With r²SCAN+rVV10, we obtain for Sr$_{3}$Au$_{4}$Sb$_{4}$ (#71) a partial DOS of Sr 4d states at E$_{F}$ per eV and Sr atom of 0.19, a partial DOS of Au 5d states at E$_{F}$ per eV and Au atom of 0.079, a partial DOS of Sb 5s states at E$_{F}$ per eV and Sb atom of 0.037 and a partial DOS of Sb 5p states at E$_{F}$ per eV and Sb atom of 0.37.
Calculations on Ti$_{2}$Co (#63) with DFT-r2SCAN yield an avg. spin mag. moment per Co integration sphere of 1.34 Bohr magnetons.
With DFT-r2SCAN, we obtain for Zr6NiTe2 (P-62m) an unscreened free-carrier plasma energy ħω_p of 2.82 eV, a smallest principal Drude plasma energy ħω_p of 1.04 eV, a lowest plasmon frequency of 17.76 eV, a solar absorptance of an opaque sample of 44 %, a daylight transmission at 10 nm thickness of 23 % and a width of the energy range where the principal components of Re ε differ in sign of 0.00 eV.
With DFT-r2SCAN, we obtain for Mg$_{5}$Cu$_{4}$Ag (#123) a small-sphere absorption in water over the 400–700 nm range of 11 μm²/μm³ and a small-sphere absorption in water over the 700–1350 nm range of 3.0 μm²/μm³.
Calculations on HfNiGa2 (I4mm) with DFT-r2SCAN yield a CIELAB lightness of 77, a CIELAB red-green coordinate a* of 0.00, a CIELAB b* of 0.00 and a C* of 1.
With r²SCAN+U, we obtain for Rb$_{4}$K$_{2}$Fe$_{2}$O$_{5}$ (#12) an oxygen 2p occupation number per atom of 5.3 and an occupied O 2p band centre relative to the VBM of -1.89 eV.
With DFT-r2SCAN, we obtain for GaMoSbO$_{6}$ (#102) an avg. Bader vol. (Ga) of 7.0 Å³, an avg. Bader vol. (Mo) of 10.4 Å³, an avg. Bader vol. (Sb) of 9.2 Å³ and an avg. Bader vol. (O) of 12.1 Å³.
Calculations on C3H9Al3NO14P3 (Cc) with r²SCAN+rVV10 yield a volume per atom of 10.3 A^3/atom. Measurements on C3H9Al3NO14P3 (Cc) find a volume of 10.52 Å³/atom (diffraction).
Calculations on RbAg$_{2}$HfF$_{8}$ (#12) with DFT-HSE06 yield a calculated band gap of 0.95 eV.
With DFT-r2SCAN, we obtain for LiGe$_{3}$P$_{3}$ (#26) an energy separation between the two highest valence bands of 0.44 eV.
Calculations on Na$_{2}$LiNpCl$_{8}$ (#10) with r²SCAN+rVV10 yield an E above hull of 86 meV per atom, an E$_{coh}$ of 3.54 eV per atom, a density ρ of 3.06 g/cm³ and a spin-orbit-corrected formation energy per atom of -1.941 eV per atom.
With r²SCAN+rVV10, we obtain for Rb2Ac2ZrS6 (C2/m) a rubidium 4p occupation number per atom of 6.0, an occupied Rb 4p band centre relative to the VBM of -9.91 eV, an actinium 6d occupation number per atom of 1.8, an actinium 5f occupation number per atom of 0.5, an occupied Ac 5f band centre relative to the VBM of -2.17 eV and a zirconium 4d occupation number per atom of 2.5.